* BaPdS2 (Cmcm, orthorhombic): r²SCAN+rVV10 mass density 5.05 g/cc, energy relative to competing phases 17 meV atom⁻¹, E_coh 4.63 eV per atom
* SrLa4Pt4 (I4/m), (001) surface: DFT (r2SCAN) E_vac − E_F 2.98 eV
* NaSrMnH6 (F-43m, cubic): DFT (r2SCAN) magnetic moment 0.00 μB/atom
* BaPo (Fm-3m): HSE06 with spin-orbit coupling where it matters, averaged at 300 K, over all directions HSE06 mean hole effective mass m_h* 0.38 mₑ
* Gd7InMo12O48 (Cm, monoclinic): DFT (r2SCAN) mass density 4.47 g/cc, energy relative to competing phases 18 meV atom⁻¹, E_coh 6.05 eV per atom
* calcium tetraboride (P4/mbm, tetragonal): DFT (LDA) mass density 2.77 g/cc, energy relative to competing phases -33 meV atom⁻¹, density of states at the Fermi level 0.14 per eV per atom
* PbBe15Te8S8 (C2, monoclinic): DFT (r2SCAN) high-frequency dielectric constant ε_∞ (r2SCAN) 6.82
* delafossite copper tantalum nitride (R-3m, rhombohedral): r²SCAN+rVV10 calculated band gap E_g 0.72 eV; vs experimental value: optical gap 1.5 eV (powder, diffuse reflectance)
* BaAg2Sn2 (103) (I4/mmm, tetragonal): DFT (r2SCAN) (remark: on (103), next to Ag, Ba and Sn) r2SCAN activation energy for dissociation of adsorbed N2 3.61 eV, dissociative adsorption barrier of gas-phase N2 (r2SCAN) 3.44 eV, E_ads(dissociated N2, adjacent fragments, r2SCAN) 2.70 eV, transition-state energy E_TS for dissociative adsorption of N2 (r²SCAN) 3.438 eV
* pyrochlore samarium stannate: DFT (r2SCAN) mass density 7.39 g/cc, energy relative to competing phases -111 meV atom⁻¹
* CrAl15Sb12As4 (R3m): r²SCAN+rVV10 mass density 4.19 g/cc, energy relative to competing phases 69 meV atom⁻¹, E_coh 3.56 eV per atom
* BaPb2Cl6 (P-31m, trigonal): r²SCAN+rVV10 magnetic moment 0.00 μB/atom